Simulation summary

Formula, Symmetry, Case, Functional, Remark, Result, experiment
orthorhombic BaAu2SiS4, "I222, No. 23", -, Boltzmann equation in r²SCAN+rVV10, -, "wave-like tunneling fraction of the lattice thermal conductivity at 300 K from r2SCAN with van der Waals corrections 4.25 %; max/min LTC anisotropy at 300 K (DFT-r2SCAN + BTE) 3.68; r2SCAN BTE phonon thermal conductivity κph in the direction of poorest heat conduction at 300 K 0.73 W/m·K; r2SCAN+vdW average phonon linewidth-to-frequency ratio at 300 K 2.7 %; κl,avg (300 K, phonon BTE, r2SCAN) 1.61 W/m·K", -
rhombohedral Na2Pb(BO3)2, "R-3, No. 148", -, "a photodiode's simulation (drift-diffusion, with HSE06's gap and AMSET on r²SCAN's bands)", -, photodetector bandwidth 3.741 GHz; product of 3 dB bandwidth and QE 3.74 GHz; J_sat 323.3 A/cm²; QE at 213 nm 100 %, -
Ga3AlSb4, P-43m, -, r²SCAN+rVV10, -, bulk elastic modulus 56 GPa, -
hexagonal NaCaP, "P-62m, No. 189", -, r²SCAN0, -, net magnetization 0.00 μ_B/atom, -
orthorhombic Pb2Pa2O7, "Cmmm, No. 65", "gap: HSE06, wavelength: 589, thickness: 500", "r²SCAN with independent particles and HSE06's gap, at 589 nm", -, refractive index at 589 nm (for photon energies below the direct gap) 2.35; double refraction at 589 nm (if that is longer than the direct-gap wavelength) 0.153, -
TiRu6P4, P-6m2, (11-22) surface, r2SCAN, -, E_vac − EF 4.50 eV, -
rhombohedral ordered Cd0.8Zn0.2Te, "R3m, No. 160", -, r2SCAN, -, bulk elastic modulus 41 GPa, -
orthorhombic Pd4SnSb3, "Imm2, No. 44", -, "the Boltzmann equation for a metal (r²SCAN, scaled by Ziman's formula, with PBEsol's spin-orbit correction)", -, "ρph(77 K) from Ziman's formula (r2SCAN, with any SOC correction) 3.99 μΩ·cm", -
cubic Ba2NiWO6, "Fm-3m, No. 225", -, r2SCAN, -, net magnetization 0.00 μ_B/atom, -
rhombohedral V7Co6, "R-3m, No. 166", -, r2SCAN, -, heat of formation -0.08 eV per atom, -
GeF2, P212121, -, r2SCAN, -, heat of formation -2.18 eV per atom, "formation enthalpy -157.3 kcal/mol (single crystal, 298 K, fluorine bomb calorimetry)"
alpha-LiBi, -, (211)-oriented surface, r²SCAN+rVV10, -, E_vac − EF 3.77 eV, -
rhombohedral Sc2GeTe4, "R-3m, No. 166", "temperature: 600, bands: hse06, carriers: holes, doping: 19", perturbation theory (r²SCAN), -, ε_inf specified in the AMSET settings 14.4, -
orthorhombic In2AlN3, "Cmc2_1, No. 36", -, an optimally tuned hybrid with spin-orbit coupling, -, calculated bandgap energy 2.18 eV, -
orthorhombic MnIn2F6, "Imma, No. 74", -, r²SCAN+U, -, maximum local magnetic moment 4.22 μB; magnetic polarization J 0.00 T; min(E_non-FM) − EFM -7 meV per magnetic atom, -
KBa2O, Cmme, (021) surface, r²SCAN+rVV10, -, specific surface energy 0.22 J m-2, -
rock-salt KH, -, -, r²SCAN's bands fitted to HSE06's (with spin-orbit coupling), -, "band-gap energy of the bands employed, from HSE06 with spin-orbit coupling (SOC) 4.50 eV", -
Cd(C5H3O2N2)(N3), P21/c, -, DD-r²SCANH with spin-orbit coupling, -, calculated bandgap energy 5.19 eV, -
CaNb2O6, Pbcn, -, r2SCAN, -, heat of formation -3.13 eV per atom, "formation enthalpy -2664 kJ/mol (powder, 298.15 K)"
Zn2WO4, C2/c, -, "AMSET without the carriers' screening of phonons (r²SCAN's bands fitted to HSE06's, with spin-orbit coupling)", -, "relative contribution of polar optical phonons to electron scattering in the pure crystal at 900 K 98 %; best-to-worst-axis S²σ ratio at 900 K from AMSET, at the electron concentration that maximizes the best-axis S²σ 1.9; maximum n-type power factor along the best axis at 900 K (AMSET) 4.2 μW/(cm K²); electrical conductivity at an electron concentration of 10¹⁹ cm⁻³ and 900 K (AMSET) 1 S/cm; μn from AMSET at 900 K and 10¹⁹ electrons/cm³ 1 cm²/(V s)", -
orthorhombic CsErZnTe3, "Cmcm, No. 63", -, r²SCAN+rVV10, 4f levels left out, calculated bandgap energy 1.71 eV, "band gap 2.12 eV (orthorhombic, approximate)"
triclinic ScTi9N9, "P-1, No. 2", -, "r²SCAN+DMFT at 600 K with no U on the anions, paramagnetic, from the conductivity under 0.5 eV", -, "ħω_p (DMFT, σ(ω) integrated from 0 to 0.5 eV) 4.79 eV", -
tetragonal BaLa4Cu4FeO13, "P4/m, No. 83", -, r2SCAN, "without scattering by electrons or spins; metallic, and in good metals electrons carry most of the heat; the lattice part leaves out scattering by electrons, so may be too high", "a-axis lattice thermal conductivity at 300 K (r2SCAN, phonon BTE) 2.05 W/m·K; component of the lattice thermal conductivity tensor along b at 300 K (DFT-r2SCAN, BTE) 2.05 W/m·K; c-axis κ_lat at 300 K from first-principles Boltzmann transport (r²SCAN) 4.07 W/m·K; isotropic average of the lattice thermal conductivity tensor at 300 K without isotopic disorder (phonon Boltzmann equation, r2SCAN meta-GGA) 2.73 W/m·K; max. principal κL (300 K, BTE, r2SCAN) 4.07 W/m·K", -
Ba3BP3O12, Ibca, (001) surface, r2SCAN, -, valence band maximum below the vacuum level 6.75 eV, -